First-principles data

[r2SCANh] hexagonal YMnO3 in P6_3cm: total magnetic moment per atom = 0.27 μB/atom [experimental value: YMnO3 (hexagonal, P63cm): saturation moment per atom = 0.04 μB (in a saturating field, average per Mn over oxygen-deficient strained film on Al2O3 with coexisting ferromagnetic and antiferromagnetic regions, SQUID magnetometry)]
[revTPSS] La3Ni in Pnma: a = 7.079 Å, unit-cell parameter b = 10.069 Å, c = 6.503 Å
[PBE+U] NiSO4 in Cmcm: average volume per atom = 11.4 Å3/atom [experimental value: volume = 10.68 Å³/atom (diffraction)]
[revPBE+D3] SnP2S6 in R3: E_f = -0.32 eV per atom